ZrNbSiC (P-6m2) / DFT (LDA) / density of states within about 0.2 eV of the Fermi level: 0.498 states/eV per atom
SrLaCu2P2 (P-3m1), on the lattice of SrLaPt2P2 / rSCAN / density of states within about 0.2 eV of the Fermi level: 0.331 states/eV per atom
Ca3CoO6 (C2/m, no. 12) / PBEsol+SOC / density of states within about 0.2 eV of the Fermi level: 0.681 states/eV per atom / largest spin moment on one atom: 1.421 μB / largest orbital moment on one atom, in size: 0.044 μB
WCdInF6 (P312, no. 149) / DFT-HSE06 (remark: doubtful: a missing or small moment may come from starting with too little spin, or none) / density of states within about 0.2 eV of the Fermi level: 0.542 states/eV per atom
YAu2In2 (I4/mmm, no. 139) / LDA (VWN) / density of states within about 0.2 eV of the Fermi level: 0.481 states/eV per atom
TiV2C2 (R-3m, no. 166) / optB88-vdW / density of states within about 0.2 eV of the Fermi level: 0.370 states/eV per atom
IrWO5 (I4mm) / OFR2 / density of states within about 0.2 eV of the Fermi level: 0.453 states/eV per atom / spin polarisation near the Fermi level: -46.92 % / largest spin moment on one atom: 1.263 μB
LaSc3S4 (Pm-3m), +1.5% biaxial strain in the (001) plane / MS2 / density of states within about 0.2 eV of the Fermi level: 0.589 states/eV per atom
Sc2Co3Ga (R-3m, no. 166), -0.5% uniaxial strain along [1-100] / DFT-HSE06 / density of states within about 0.2 eV of the Fermi level: 0.464 states/eV per atom / energy relative to the unstrained cell: 0.172 meV/atom / uniaxial stress, positive in tension: -0.750 GPa
Y4Au3Li (P4/mmm, no. 123) / vdW-DF3-opt1 / density of states within about 0.2 eV of the Fermi level: 0.703 states/eV per atom
CrS (P63/mmc, no. 194) / DFT-r2SCAN (remark: not the ground state) / density of states within about 0.2 eV of the Fermi level: 0.423 states/eV per atom / mean Fermi velocity: 2.825 10⁵ m/s / spin polarisation near the Fermi level: 75.78 % / largest spin moment on one atom: 3.728 μB; vs measured: CrS (monoclinic, C2/c): ordered moment 3.4 μB (for Cr, neutron diffraction)
Ti3W2Al (P4/mmm, no. 123) / DFT-HSE06 / density of states within about 0.2 eV of the Fermi level: 0.643 states/eV per atom
MgTi2Cu3 (P4/mmm, no. 123), on the lattice of MgTi2Pd3 / DFT-PBEsol / density of states within about 0.2 eV of the Fermi level: 1.040 states/eV per atom / spin polarisation near the Fermi level: 5.76 % / largest spin moment on one atom: 0.427 μB
TaCoRh (C2/m, no. 12) / DFT-PBEsol / density of states within about 0.2 eV of the Fermi level: 0.754 states/eV per atom / shear modulus (Hill average): 99.93 GPa / Young's modulus (Hill average): 266.6 GPa / Poisson's ratio (Hill average): 0.334 / longitudinal speed of sound in a polycrystal: 5.357 km/s / transverse speed of sound in a polycrystal: 2.675 km/s
BaZn2GeAl (I4mm, no. 107), on the lattice of BaZn2GeSi / DFT-r2SCAN / density of states within about 0.2 eV of the Fermi level: 0.341 states/eV per atom
NbRuIrCo (Pmmm), at 4.5 GPa / optB88-vdW / density of states within about 0.2 eV of the Fermi level: 0.871 states/eV per atom / mean Fermi velocity: 4.104 10⁵ m/s
SrPtAuZn (R3m) / DFT (LDA) / density of states within about 0.2 eV of the Fermi level: 0.312 states/eV per atom / mean Fermi velocity: 6.797 10⁵ m/s
WRh (P4/nmm, no. 129) / DFT-HSE06 / density of states within about 0.2 eV of the Fermi level: 0.616 states/eV per atom / shear modulus (Hill average): 98.53 GPa / Young's modulus (Hill average): 267.1 GPa / elastic constant C11: 400.2 GPa / elastic constant C12: 325.2 GPa / elastic constant C13: 254.5 GPa
VMo4 (R-3m, no. 166) / DFT-r2SCAN / density of states within about 0.2 eV of the Fermi level: 0.502 states/eV per atom / Drude plasma energy (mean over directions): 7.153 eV / Drude plasma energy (in the basal plane): 7.158 eV / Drude plasma energy (along c): 7.145 eV / resistivity times mean free path, ρλ (mean over directions): 7.814 10⁻¹⁶ Ω m² / resistivity times mean free path, ρλ (in the basal plane): 7.920 10⁻¹⁶ Ω m²
Ti3Mo3N4 (P4mm, no. 99) / DFT-HSE06 / density of states within about 0.2 eV of the Fermi level: 0.518 states/eV per atom
LaMgAg2In2 (P-3m1, no. 164) / HISS / density of states within about 0.2 eV of the Fermi level: 0.507 states/eV per atom / shear modulus (Hill average): 25.71 GPa / Young's modulus (Hill average): 67.74 GPa / elastic constant C11: 110.9 GPa / elastic constant C12: 45.81 GPa / elastic constant C13: 45.84 GPa
RbLiZnF6 (P312) / DFT (LDA) / density of states within about 0.2 eV of the Fermi level: 1.237 states/eV per atom
Nb3V2Cr (Cmmm, no. 65), +3.6% biaxial strain in the (001) plane / DFT-PBEsol / density of states within about 0.2 eV of the Fermi level: 1.419 states/eV per atom / energy relative to the unstrained cell: 28.27 meV/atom / mean in-plane stress, positive in tension: 8.554 GPa
D019 Fe3Sn, +2.4% biaxial strain in the (0001) plane, other dimensions held / DFT-r2SCAN / density of states within about 0.2 eV of the Fermi level: 0.543 states/eV per atom / spin polarisation near the Fermi level: -36.01 % / largest spin moment on one atom: 2.857 μB / energy relative to the unstrained cell: 12.43 meV/atom / mean in-plane stress, positive in tension: 5.364 GPa; vs measured: unstrained Fe3Sn (P63/mmc): ordered moment 2.2 μB (for Fe, saturation magnetisation)